First-principles data

BiFeO3 (P4mm), +3% biaxial strain in the (001) plane
functional: rev-vdW-DF2
maximum local spin moment: 3.677 Bohr magnetons
energy difference ΔE with respect to the unstrained lattice: 13.11 meV per atom
average in-plane stress (tensile positive): 5.130 GPa
observed: BiFeO3 (R3c): ordered moment 3.9 μB (for Fe, give or take 0.2, including the spin that spreads onto neighbouring oxygen, at 5 K, by inelastic neutron scattering, on a single crystal)

Li2CoCl4 (Cmmm)
functional: DFT (PBE)
maximum local spin moment: 2.444 Bohr magnetons
observed: ordered moment 2.1 μB (for Co, 1.5 K, zero-field neutron powder diffraction)

Ca2FeSnO6 (P4/mmm), on the lattice of Sr2FeSnO6
functional: DFT-LDA
maximum local spin moment: 2.812 Bohr magnetons

ZrVAl (Amm2)
functional: DFT (PBE)
maximum local spin moment: 0.000 Bohr magnetons

RbNiPbF7 (Cmcm)
functional: PBE+U
maximum local spin moment: 1.840 Bohr magnetons

nickel phosphorus triselenide (R3)
functional: TASK
maximum local spin moment: 1.389 Bohr magnetons

YCrSi2O7 (Cmme)
functional: r2SCAN meta-GGA
maximum local spin moment: 2.830 Bohr magnetons

silver chromium disulfide (C2/m), -2.4% (001) biaxial strain
functional: DFT (PBEsol)
maximum local spin moment: 2.573 Bohr magnetons
energy difference ΔE with respect to the unstrained lattice: 10.48 meV per atom
average in-plane stress (tensile positive): -3.624 GPa
observed: unstrained AgCrS2 (R3m): ordered moment 2.66 μB (for Cr, 1.5 K, neutron powder diffraction)